First-principles data

- AsC3F8N3 (C2/c, monoclinic), (001)-oriented surface: r²SCAN+rVV10 ionisation energy 8.98 eV
- Sr4HfO6 (R-3c), interstitial Li: r²SCAN, against HSE06's band edges E_C − E_D 0.64 eV, deepest defect level measured from the nearest band edge 0.64 eV
- 1T-ZrS2 (P-3m1): r²SCAN bulk modulus 27 GPa; vs lab value: bulk modulus 32.7 GPa (powder, synchrotron XRD without pressure medium)
- Y-Sn compound YSn3 (Cmcm, orthorhombic): r²SCAN mass per unit volume 6.90 g/cm³, energy relative to competing phases 4 meV/atom, E_coh 3.95 eV atom⁻¹, density of states at the Fermi level 0.33 per eV per atom
- La-Ni-Sn compound LaNiSn2 (Cmcm, orthorhombic): r²SCAN mass per unit volume 7.67 g/cm³, energy relative to competing phases -24 meV/atom, E_coh 4.47 eV atom⁻¹, density of states at the Fermi level 0.47 per eV per atom
- MnCrSeO6 (P21212): r²SCAN+U+rVV10 average volume per atom 12.3 Å^3/atom
- Nd2PtO4 (Cmce): the study of doping limits (r²SCAN, against HSE06's band edges) n-type doping limit below the conduction band minimum 0.71 eV, p-type doping limit relative to the valence band maximum 0.17 eV
- Zr2TiO6 (zirconium titanium oxide) (Pbcn, orthorhombic), (010)-oriented surface: r²SCAN surface formation energy 1.29 J/m2
- Ba15Hf4O48SrTi12 (R3m, rhombohedral): HSE06 bandgap calculated with spin–orbit coupling (SOC) 4.27 eV, mass per unit volume 6.57 g/cm³, energy relative to competing phases 3 meV/atom
- monazite-type neodymium arsenate, neutral missing O atom, O-rich: r²SCAN defect formation energy 2.67 eV
- Ca3MoO6 (calcium molybdenum oxide) (R-3, rhombohedral): r²SCAN particle elongation (Gibbs–Wulff construction) 1, flatness of the equilibrium crystal habit 1, proportion of the equilibrium particle surface occupied by the dominant facet type 41 %, area-averaged γ of the equilibrium crystal shape (ECS) 0.98 J/m2, formation energy of a 5-nanometer particle -2.847 eV atom⁻¹, ECS sphericity 0.943
- Ca5Ir3O12 (P-62m): r²SCAN (remark: the magnetic order is undecided) net magnetic moment μ 0.08 μ_B/atom
- Sr-Bi compound Sr2Bi3 (Pnna, orthorhombic): r²SCAN mass per unit volume 7.44 g/cm³, energy relative to competing phases -10 meV/atom, E_coh 2.93 eV atom⁻¹, density of states at the Fermi level 0.26 per eV per atom
- Ba2Hf2Ta13O32 (barium hafnium tantalum oxide) (R-3, rhombohedral), no spin: r²SCAN mass per unit volume 9.16 g/cm³, E_coh 7.41 eV atom⁻¹, density of states at the Fermi level 0.363 per eV per atom
- GePb4S4Te (R3m, rhombohedral): HSE06 theoretical minimum direct band gap 0.88 eV
- fcc copper: r²SCAN+rVV10 mass per unit volume 9.34 g/cm³, E_coh 4.13 eV atom⁻¹, density of states at the Fermi level 0.283 per eV per atom; vs lab value: density 8890 kg/m³, or 8.89 g/cm³ (fcc), cohesive energy 338 kJ/mol, or 3.5 eV per atom (fcc)